First-principles data

When Ra₂CoO₃ (space group Immm) is calculated with r2SCAN+rVV10, the magnetic moment is 0.0 μB per atom.
We ran HSE06 hybrid DFT on Zr₃O₃N₂ (space group Cmcm) and found that its lattice thermal conductivity in its best direction at 300 K by the Boltzmann equation in HSE06 is 17.95 W/(m K).
When SrAg₂SnS₄ (space group I222) is calculated with r2SCAN meta-GGA, the volume is 24 Å³ per atom.
When SrCdBi₂ (space group I4/mmm) is calculated with G0W0 from r2SCAN, the lifetime of electrons at 2 eV by G0W0 is 28.3 fs, the inelastic mean free path of electrons at 2 eV by G0W0 is 11.4 nm, the inelastic mean free path of electrons at 5 eV by G0W0 is 1.7 nm, the lifetime of holes at 2 eV by G0W0 is 8.4 fs and the inelastic mean free path of holes at 2 eV by G0W0 is 4.6 nm.
When Ca₂SiSe₄ (space group Pnma) is calculated with HSE06 hybrid DFT, the electronic permittivity is 4.51, the lowest optical vibration at Γ is 32 cm⁻¹ and the highest vibration at Γ, with the longitudinal shift is 466 cm⁻¹.
We ran r2SCAN meta-GGA on magnesium orthosilicate (space group P3̄m1) and found that its formation energy is -3.0 eV per atom. Experiment gives Mg2SiO4 (Pnma) a formation enthalpy of -2174 kJ/mol (298 K).
We ran DFT-LDA on RhAs (space group Pnma) and found that its bulk modulus is 193 GPa.
We ran rev-vdW-DF2 on La₂TeI₂ (space group R3̄m) and found that its calculated band gap is 0.0 eV.
When TaVO5 (space group P212121) is calculated with r2SCAN+rVV10, the volume is 16 Å³ per atom. In the lab, TaVO5 (Pnma) shows a volume of 16.19 Å³/atom (diffraction).
When FeSbS(010) surface (space group P2₁/c) (no spin) is calculated with r2SCAN meta-GGA, the surface energy is 1.0 J/m².
We ran r2SCAN+rVV10 on Mg₂HgS₃ (space group Cmc2₁) and found that its static dielectric constant is 9.
We ran Boltzmann equation in r2SCAN on 2H-silver aluminate and found that its share of the lattice thermal conductivity that is tunnelling between modes at 300 K by the Boltzmann equation in r2SCAN is 0.49 %, its ratio of the best direction's lattice thermal conductivity to the worst's at 300 K by the Boltzmann equation in r2SCAN is 1.14, its lattice thermal conductivity in its worst direction at 300 K by the Boltzmann equation in r2SCAN is 39.30 W/(m K), its mean width of the phonons, as a share of their frequency, at 300 K by the Boltzmann equation in r2SCAN is 0.85 % and its mean lattice thermal conductivity in r2SCAN at 300 K is 42.9 W/(m K).